cubic Ca3SiO5 (P-43m, no. 215); GW (G0W0 from HSE06); computed band gap: 5.80 eV
rhombohedral Rb4BeP2 (R-3m, no. 166); DFT (r2SCAN); formation energy: -0.49 eV/atom
trigonal SrCa2S3 (P-3m1, no. 164); PET-OMAD-S (machine-learned potential) (remark: without LO-TO splitting); highest zone-center phonon: 305 cm-1
FePd3Al4 (P4/mmm); DFT-PBEsol (remark: without LO-TO splitting); highest zone-center phonon: 391 cm-1
BiIn2SbTe6 (Pm); DFT (r2SCAN) (remark: doubtful: it includes the strain energy of another functional's geometry); formation energy: -0.29 eV/atom
rhombohedral ordered PbS0.8Te0.2 (R-3m, no. 166), (11-20)-plane biaxial strain: +2%; DFT-PBEsol; energy relative to the unstrained cell: 6.682 meV/atom; mean in-plane stress, positive in tension: 1.919 GPa
rhombohedral Rb2AuCl (R-3m, no. 166); SG4; formation energy: -0.91 eV/atom
monoclinic HfZr2PtS8 (C2/m, no. 12); DFT-PBEsol; computed smallest direct gap: 0.539 eV
tetragonal CaIrSn (P4/nmm, no. 129), (001)-plane biaxial strain: +3%; PET-OMat-S (machine-learned potential) (remark: without LO-TO splitting); highest zone-center phonon: 199 cm-1
CuAlSiSe4 (I-4); PET-OMat-S (machine-learned potential); formation energy: -0.53 eV/atom
tetragonal V3Mo5 (P4/mmm, no. 123); BLYP; computed band gap: 0.00 eV
tetragonal Fr2KH3 (I4/mmm, no. 139); LDA+SOC; bulk modulus: 13 GPa
Ca3SeC3 (Cmmm); PET-MAD-S 1.6+D3(BJ) (machine-learned potential); lowest optical phonon at the zone centre (negative if imaginary): 49.56 cm⁻¹
rhombohedral InAl3BP5 (R3m, no. 160); hybrid DFT (HSE06); computed smallest direct gap: 1.000 eV; hole mass (harmonic mean over directions): 0.351 m_e
cubic ZrAuZn2 (Fm-3m, no. 225); DFT-PBEsol (remark: without LO-TO splitting); highest zone-center phonon: 215 cm-1
Mo2VC (P63/mmc), on the lattice of Ti2VC; SCAN+rVV10; magnetic moment: 0.21 μB/atom
trigonal ZnIr2Sn2 (P-3m1, no. 164), lattice parameters set to MgIr2Sn2 values; DFT (r2SCAN); resistivity times mean free path, ρλ (along c): 24.23 10⁻¹⁶ Ω m²
tetragonal CuAlSe2 (P4_2/m, no. 84); hybrid DFT (HSE06); computed band gap: 3.64 eV [experiment: CuAlSe2 (I-42d): band gap 2.67 eV (295 K)]
monoclinic Ba2Cu2HfS5 (C2/m, no. 12); HISS; hole mass (harmonic mean over directions): 0.556 m_e
tetragonal La3ZnCd2 (P4/mmm, no. 123); PET-MAD-S 1.6 (machine-learned potential); bulk modulus: 45 GPa
monoclinic ordered Sn0.25Ge0.75S (Pm, no. 6), (001)-plane biaxial strain: +2.4%; rVV10; energy relative to the unstrained cell: 6.432 meV/atom; mean in-plane stress, positive in tension: 1.736 GPa
MgLaZnIn (F-43m); AM05; volume: 23.8 Å³/atom
triclinic ordered GeS0.5Se1.5 (P-1, no. 2); DFT (LDA); density of states within about 0.4 eV of the Fermi level: 0.401 states/eV per atom
LaZr5Al4 (P4/mmm); DFT (r2SCAN); density of states within about 0.2 eV of the Fermi level: 0.810 states/eV per atom
monoclinic AuPS2 (Pm, no. 6), (100)-plane biaxial strain: +1%; r²SCAN+D3(BJ); volume: 22.1 Å³/atom
monoclinic Ag2HfBr4Cl2 (C2/m, no. 12); DFT (LDA); energy of mixing from Ag2HfCl6 and Ag2HfBr6 in the P-31m structure: -1.688 meV/atom; hole mass (harmonic mean over directions): 0.767 m_e; highest zone-centre vibration of the computed cell: 295.8 cm⁻¹
monoclinic LaScGe2O7 (C2, no. 5); SevenNet-0+D3(BJ) (machine-learned potential); bulk modulus: 111 GPa
tetragonal BaMgZnGa2 (I-4m2, no. 119), uniaxial strain ε = +1% along [110]; DFT-PBEsol; lowest optical phonon at the zone centre (negative if imaginary): 81.96 cm⁻¹
CaMgHgF6 (Imm2); DFT (r2SCAN); computed band gap: 3.56 eV
orthorhombic TiNbGaAl (Pmmm, no. 47), (100)-plane biaxial strain: +1%; DFT-PBEsol (remark: without LO-TO splitting); highest zone-center phonon: 325 cm-1
TaPd2Al (P4/mmm); DFT (LDA); formation energy: -0.62 eV/atom
tetragonal YSc2InP (P4/mmm, no. 123); DFT (r2SCAN); density of states within about 0.4 eV of the Fermi level: 0.462 states/eV per atom; highest zone-centre vibration of the computed cell: 487.1 cm⁻¹